Simulation summary

Compound, Space group, Case, Functional, Atomic volume [Å³ per atom], measured
BiY2SbO7, C222_1, -, r2SCAN, 14, -
GaRh3Sb, P3m1, -, r2SCAN, 16, -
Mn2AlSi2, C2/m, no spin, r2SCAN, 13, -
Al2Ir4Ta3Sb3, P4/mmm, -, r2SCAN+rVV10, 17, -
Al7Sb2Te8, P1, -, r2SCAN+rVV10, 33, -
CsYTi2O6, P4/mmm, -, r2SCAN+rVV10, 15, -
Sn3ZnO7, P6_3, -, r2SCAN, 12, -
Pb4B6O13, I-43m, -, HSE06, 12, -
RuOsSi2, Fm-3m, -, r2SCAN, 13, -
Ta4Co3Au2, I4/mcm, -, r2SCAN, 15, -
BaSiB2O6, R-3c, -, r2SCAN, 11, -
InRhSb, F-43m, -, r2SCAN, 21, -
CdScTeS, I4/mmm, -, r2SCAN, 29, -
Zn5S3F4, C222_1, -, r2SCAN+rVV10, 15, -
Ti3HfC3N, P2_1/m, -, r2SCAN, 11, -
Nb2SnPbS4, R-3m, -, r2SCAN+rVV10, 21, -
NaSrBF4SO4, Pmmn, -, HSE06, 14, -
Fr3SbTe3, Pnma, -, r2SCAN+D4, 53, -
Cu2Pt2Ir, P2_1/m, -, PBEsol, 14, -
AlFePt2, P4/mmm, -, r2SCAN, 14, -
Ti5CrN6, C2/m, -, r2SCAN, 9, -
Heusler GaHfNi2, -, -, revTPSS, 13, volume = 13.81 Å³/atom (diffraction)
Ba2CuTeO6, I4/mmm, -, HSE06, 14, Ba2CuTeO6 (I4/m): volume = 13.50 Å³/atom (diffraction)
zinc tungsten oxide, P-43m, -, HSE06, 13, "ZnWO4 (P2/c): volume = 11.07 Å³/atom (293 K, diffraction)"
half-Heusler PdZrGe, -, -, r2SCAN+rVV10, 19, -
Cr4O5F2, P-1, -, r2SCAN+U+rVV10, 10, -
discandium trisulfide, R-3m, -, r2SCAN+D4, 21, -
Ta4Ba5O15, C2/m, -, HSE06, 15, "Ta4Ba5O15 (P-3m1): volume = 14.29 Å³/atom (298 K, diffraction)"
V8Al5Ga4Zn14CuN32, P1, -, r2SCAN, 11, -
Hg2Ta3Ti4B12, P-3m1, -, r2SCAN, 10, -
NbRhO4, Pbcn, -, r2SCANh, 11, -
PtK2C2, P-3m1, -, r2SCAN, 24, -